W₃MoS₈ (P-6m2), (0001) biaxial strain, ε = -0.75%
functional: PBE+D3(BJ)
remark: without LO-TO splitting
highest phonon wavenumber at q = 0 (without LO–TO splitting): 470 cm-1

anatase TiO₂ (I4₁/amd)
functional: PBE
remark: without LO-TO splitting
highest phonon wavenumber at q = 0 (without LO–TO splitting): 602 cm-1
measured: highest zone-centre phonon 639 cm⁻¹ (anatase, powder, Raman)

LiTaS3 (R3c)
functional: PBE
remark: without LO-TO splitting
highest phonon wavenumber at q = 0 (without LO–TO splitting): 448 cm-1

Mg₄HgTe₅ (Imm2)
functional: PBE
remark: without LO-TO splitting
highest phonon wavenumber at q = 0 (without LO–TO splitting): 260 cm-1

NiIrGe (P4/nmm)
functional: SevenNet-l3i5 (machine-learned potential)
remark: without LO-TO splitting
highest phonon wavenumber at q = 0 (without LO–TO splitting): 316 cm-1

AuCu3-type LuGa₃, uniaxial ε_[111] = +4.5%, ε⊥ = 0
functional: BLYP
remark: without LO-TO splitting
highest phonon wavenumber at q = 0 (without LO–TO splitting): 149 cm-1

NbWAl₆ (P4/mmm), under an applied pressure of 12 GPa
functional: r²SCAN
remark: without LO-TO splitting
highest phonon wavenumber at q = 0 (without LO–TO splitting): 424 cm-1

AgCuAuSn (F-43m)
functional: PET-OMat-S (machine-learned potential)
remark: without LO-TO splitting
highest phonon wavenumber at q = 0 (without LO–TO splitting): 126 cm-1

Al3SbAs2 (P3m1), -3% biaxial strain in the (0001) plane
functional: PBE
remark: without LO-TO splitting
highest phonon wavenumber at q = 0 (without LO–TO splitting): 373 cm-1

HgZnSTe (P3m1)
functional: r²SCAN
remark: without LO-TO splitting
highest phonon wavenumber at q = 0 (without LO–TO splitting): 290 cm-1

tetragonal TlS (I4/mcm), on the lattice of TlSe
functional: PET-OMat-S (machine-learned potential)
remark: without LO-TO splitting
highest phonon wavenumber at q = 0 (without LO–TO splitting): 275 cm-1

Al₄Te₂SeS (P3m1), under an applied pressure of 2 GPa
functional: PBE+D3(BJ)
remark: without LO-TO splitting
highest phonon wavenumber at q = 0 (without LO–TO splitting): 470 cm-1

Co₃Fe₂Ni (Pmm2)
functional: MACE-MPA-0 (machine-learned potential)
remark: without LO-TO splitting
highest phonon wavenumber at q = 0 (without LO–TO splitting): 230 cm-1

Ga3PAs2 (P3m1), -1.5% biaxial strain in the (0001) plane
functional: GFN1-xTB (tight binding)
remark: without LO-TO splitting
highest phonon wavenumber at q = 0 (without LO–TO splitting): 315 cm-1

GeSiN₂O (Cc), under uniaxial strain of +1% in the [010] direction
functional: PBEsol
remark: without LO-TO splitting
highest phonon wavenumber at q = 0 (without LO–TO splitting): 984 cm-1

Li₂Cd₂NSb (R3m)
functional: PET-OMat-S (machine-learned potential)
remark: without LO-TO splitting
highest phonon wavenumber at q = 0 (without LO–TO splitting): 486 cm-1

Al4AsSb3 (Amm2)
functional: PBEsol
remark: without LO-TO splitting
highest phonon wavenumber at q = 0 (without LO–TO splitting): 348 cm-1

Al₂CoCu (P4/mmm), uniaxial ε_[110] = +2.4%, ε⊥ = 0
functional: LDA
remark: without LO-TO splitting
highest phonon wavenumber at q = 0 (without LO–TO splitting): 373 cm-1

HfSSe (P3m1), under uniaxial strain of -1.5% in the [0001] direction
functional: MACE-MPA-0+D3(BJ) (machine-learned potential)
remark: without LO-TO splitting
highest phonon wavenumber at q = 0 (without LO–TO splitting): 308 cm-1

GdNi2Ge2 (I4/mmm)
functional: PBE
remark: without LO-TO splitting
highest phonon wavenumber at q = 0 (without LO–TO splitting): 248 cm-1

Hg₂Zn₃S₄Se (R3m)
functional: Stillinger-Weber (force field)
remark: without LO-TO splitting
highest phonon wavenumber at q = 0 (without LO–TO splitting): 453 cm-1

B2 CoAl (Pm-3m), at 6 GPa
functional: PET-OMAD-S (machine-learned potential)
remark: without LO-TO splitting
highest phonon wavenumber at q = 0 (without LO–TO splitting): 356 cm-1

InAlTe₃ (Cm)
functional: PBE+D3(BJ)
remark: without LO-TO splitting
highest phonon wavenumber at q = 0 (without LO–TO splitting): 296 cm-1

HgTe (F-43m)
functional: PBEsol
remark: without LO-TO splitting
highest phonon wavenumber at q = 0 (without LO–TO splitting): 111 cm-1
measured: HgTe (zinc blende, F-43m): highest zone-centre phonon 116 cm⁻¹ (film, 1.5 K, resonant Raman scattering)